DFT results

Within r2SCAN, Y2OS2 [P4/nmm] (using the Bi2OS2 cell parameters) is found to have an electron effective mass of 0.41 m0. NiMnCoFe [P2/m] (using the FeCoPtNi cell parameters) was studied in PBEsol, where its magnetic moment equals 2.03 μ_B/atom. In experiments on unstrained NiMnCoFe (fcc, Fm-3m), the saturation moment per atom is 0.19 μB (as-cast, not at 0 K). Within HSE06, 1T-TiSe2 [P-3m1] is found to have a theoretical bandgap of 0.00 eV. Measurements on it find a band gap of 0.07 eV. Within N12, C16H24Br4CuN2 [C2] (remark: doubtful) is found to have a directionally averaged hole effective mass (harmonic mean) of 6.288 m0. Within LDA, MgPbSn2Se4 [P2/m] (+1.8% shear strain between [100] and [010]) is found to have an E_strain of 0.776 meV per atom and a τ of 0.547 GPa. Zn4Mg2SSe5 [Cm] was studied in HSE06, where its atomic volume equals 23.6 Å3/atom. AgC2Se2O6F6 [P-1] was studied in r²SCAN+D3(BJ), where its DOS within ~0.4 eV of EF equals 0.156 states/eV per atom. TaZrTiSe6 [P3m1] was studied in r2SCAN (remark: doubtful: it includes the strain energy of another functional's geometry), where its E_form equals -1.23 eV atom⁻¹. Ir6ZrHf2Sc3 [Cmmm] was studied in HSE06, where its theoretical bandgap equals 0.00 eV. Within PET-MAD-S 1.6 (machine-learned potential), SrCu4CS [P-6m2] (remark: without LO-TO splitting) is found to have a highest phonon wavenumber at q = 0 (without LO–TO splitting) of 683 cm^-1. Within PBEsol, CuAgBa2Te2F2 [P-4m2] is found to have an average electronic part of the relative permittivity of 6.922 and an isotropically averaged refractive index n(λ → ∞) of 2.631. Within B3LYP, Ga3In5P4As4 [Cm] is found to have a theoretical bandgap of 1.32 eV. Cu4RhNb [F-43m] was studied in r²SCAN-L, where its E_form equals -0.12 eV atom⁻¹. Within PBEsol+DMFT, SnVO4 [Pmn21] is found to have a theoretical bandgap of 0.00 eV. AuBSe2 [I-42d] was studied in PET-OMat-S (machine-learned potential), where its atomic volume equals 19.4 Å3/atom. Within r²SCAN+rVV10, MgSiSe3 [C2/c] is found to have a directionally averaged hole effective mass (harmonic mean) of 1.019 m0. PbIrBa [P4/nmm] was studied in optB86b-vdW, where its DOS within ~0.2 eV of EF equals 0.774 states/eV per atom. ReMo4 [I4/m] was studied in PBEsol, where its theoretical bandgap equals 0.00 eV. HfPo [P63/mmc] was studied in WC, where its elastic stiffness coefficient c13 equals 65.51 GPa, its elastic stiffness coefficient c33 equals 174.4 GPa, its elastic stiffness coefficient c44 equals 62.62 GPa, its ν (Hill average) equals 0.255, its polycrystalline P-wave velocity equals 3.539 km s⁻¹ and its transverse elastic wave velocity in the polycrystal equals 2.031 km s⁻¹. BiBaF6 [C2/m] was studied in r²SCAN+D3(BJ), where its E_form equals -2.97 eV atom⁻¹. Within PBEsol, Sn2Fe3Ge [P6/mmm] (120° spin structure) is found to have a magnetic moment of 0.00 μ_B/atom. Al4In2PSb5 [P3m1] (using the In2Ga4PSb5 cell parameters) was studied in HSE06, where its theoretical bandgap equals 0.28 eV. ZnPdLa2O6 [R-3] was studied in r2SCAN, where its atomic volume equals 12.4 Å3/atom. Within r2SCAN, ZrHfB4 [P6/mmm] (under biaxial strain of -3% in the (10-10) plane, other dimensions fixed) is found to have a DOS within ~0.2 eV of EF of 0.095 states/eV per atom, an E_strain of 39.47 meV per atom and an average in-plane stress (tensile positive) of -22.41 GPa.